DFT results

tetragonal AgCu2Ni (P4mm) was studied in EAM (force field), where its elastic constant C44 equals 55.73 GPa, its Poisson's ratio (Hill average) equals 0.381, its longitudinal speed of sound in a polycrystal equals 4.075 km/s, its transverse speed of sound in a polycrystal equals 1.785 km/s and its elastic Debye temperature equals 253.1 K.
Within SevenNet-0 (machine-learned potential), trigonal ordered Sn0.125Si0.375Ge0.5 (P3m1) is found to have a volume of 23.6 Å³ per atom.
Within SCAN, monoclinic ordered TiSi0.625Ge0.375 (Pm) (remark: doubtful: it includes the strain energy of another functional's geometry) is found to have an energy of formation of -0.53 eV per atom.
When unstrained Fe1.5Co1.5Si (alloy, Fm-3m) is measured, the saturation moment per atom is 1.405 μB (1.8 K, SQUID magnetometry). rhombohedral Co3Fe3Si2 (R3m) (+1% (0001) biaxial strain) was studied in DFT (LDA), where its net moment equals 1.22 μB per atom.
Within PBE+D3(BJ), monoclinic HfPtS4 (P2/m) (+1.6% (001) biaxial strain) is found to have a lattice constant a of 5.724 Å, a lattice constant b of 3.653 Å, a lattice constant c of 5.841 Å, a density of 6.831 g/cm³, a mean distance to the nearest neighbour of 2.450 Å and a shortest distance from S to its first shell of neighbours of 2.428 Å.
orthorhombic silica (Pna2_1) (+3% (001) biaxial strain, out-of-plane dimension fixed) was studied in DFT (PBE), where its energy relative to the unstrained cell equals 4.278 meV/atom and its mean in-plane stress, positive in tension equals 1.604 GPa.
Measurements on unstrained Cu2ZnSnSe4 (I-42m) find a volume of 22.93 Å³/atom (diffraction). tetragonal CZTSe (I-42m) (+1.5% (100) biaxial strain) was studied in PET-OMat-S+D3(BJ) (machine-learned potential), where its volume equals 23.1 Å³ per atom.
A sheet of TaWS2Se2 was studied in DFT (PBEsol), where its work function equals 5.61 eV.
A two-dimensional structure of FeSe4Ta was studied in DFT (PBE), where its work function equals 4.73 eV.
YI (P-3m1) was studied in DFT (r2SCAN), where its density of states within about 0.2 eV of the Fermi level equals 1.450 states/eV per atom and its mean Fermi velocity equals 1.979 10⁵ m/s.
Within BLYP, hexagonal HfMoS4 (P-6m2) (remark: doubtful) is found to have a density of states within about 0.2 eV of the Fermi level of 0.135 states/eV per atom.
orthorhombic As6Ga8PSb (Pmm2) was studied in DFT (PBEsol), where its volume equals 23.0 Å³ per atom.
Within SevenNet-0 (machine-learned potential), tetragonal AgBaIn2Pd (I4mm) (remark: without LO-TO splitting) is found to have a top optical phonon of 126 cm⁻¹.
orthorhombic Ca2O6SnTi (Amm2) was studied in PW91 (remark: doubtful: it includes the strain energy of another functional's geometry), where its energy of formation equals -2.63 eV per atom.
orthorhombic NbSi8Ta2Zr (Amm2) was studied in optB88-vdW, where its density of states within about 0.4 eV of the Fermi level equals 0.415 states/eV per atom.
Within DFT (PBE), monoclinic N2TaTi (Cm) (Imm2 configuration, 62% heteroatomic pairs) is found to have a density of states within about 0.4 eV of the Fermi level of 0.580 states/eV per atom.
Measurements on unstrained SrRuO3 (orthorhombic distorted perovskite (GdFeO3 type), Pnma) find a saturation moment per atom of 0.28 μB (high-field magnetization). Within PW91, SrRuO3 (I4/mcm) (+0.75% biaxial strain in the (001) plane) is found to have a net moment of 0.32 μB per atom.
tetragonal ordered Ga0.4Al0.6As (I-4m2) (-0.8% (001) biaxial strain) was studied in CHGNet 0.3.0 (machine-learned potential), where its volume equals 23.6 Å³ per atom.
Within DFT (r2SCAN), trigonal MoSe9W2 (P-3m1) is found to have a density of states within about 0.4 eV of the Fermi level of 0.720 states/eV per atom.
orthorhombic CoGeNiSi (Pmm2) was studied in LAK, where its density of states within about 0.2 eV of the Fermi level equals 0.510 states/eV per atom and its mean Fermi velocity equals 3.094 10⁵ m/s.
Within PBE+D3(BJ), monoclinic ordered GaP0.125As0.875 (Cm) is found to have a computed band gap of 0.27 eV.
tetragonal BiCl6Cs2Li (P4/mmm) was studied in PET-OMat-S (machine-learned potential), where its bulk modulus equals 17 GPa.
Within r²SCAN+D3(BJ), In3GaTeSe3 (Pm) is found to have a shortest distance from Ga to its first shell of neighbours of 2.483 Å and a longest distance from Ga to its first shell of neighbours of 2.630 Å.
orthorhombic Co2NiRuSi8 (Pmmm) was studied in DFT (PBEsol), where its longest distance from Ni to its first shell of neighbours equals 2.348 Å.